the tin cadmium sulfide Sn2CdS3 (Cmmm, no. 65) (Amm2 site ordering) was studied in r²SCAN, where its volume per atom equals 23.1 Å³/atom.
intermetallic Cr3Ni5 (Cmmm, no. 65) was studied in MEAM (force field), where its volume per atom equals 11.3 Å³/atom.
When unstrained Cr2B (I4/mcm) is measured, the volume is 9.67 Å³/atom (diffraction). dichromium boride (Fddd, no. 70) (under biaxial strain of +1.2% in the (001) plane) was studied in r²SCAN, where its volume per atom equals 9.4 Å³/atom.
Within CHGNet 0.3.0 (machine-learned potential), intermetallic UOsGa5 (P4/mmm, no. 123) (under biaxial strain of +2% in the (100) plane) is found to have a volume per atom of 18.6 Å³/atom.
AgCdGaTe2Se (Cc, no. 9) (under biaxial strain of -3% in the (100) plane) was studied in MACE-MPA-0 (machine-learned potential), where its volume per atom equals 30.2 Å³/atom.
Pb7Si2C3 (P3m1) was studied in PBEsol, where its volume per atom equals 22.5 Å³/atom.
Within HSE06+D3(BJ), C50H56F4N4O2 (P-1, no. 2) (remark: doubtful: the cell isn't fully relaxed) is found to have a volume per atom of 9.1 Å³/atom.
intermetallic Mn3Ni7 (C2/m, no. 12) was studied in PBEsol (remark: not the ground state), where its volume per atom equals 10.9 Å³/atom.
Within PBEsol, FeCo3Pt4Ni6 (Pm) is found to have a volume per atom of 12.1 Å³/atom.
Experiment gives Mn2Sn (P63/mmc) a volume of 15.23 Å³/atom (diffraction). intermetallic Mn2Sn (P-62m, no. 189) (magnetic moments reversed on every other (0001) plane) was studied in PBEsol, where its volume per atom equals 15.8 Å³/atom.
Within r²SCAN, intermetallic Nb4W2CoCu (R-3m, no. 166) is found to have a volume per atom of 16.0 Å³/atom.
Within PBEsol, Ni3Au4 (I4/mmm) is found to have a volume per atom of 14.2 Å³/atom.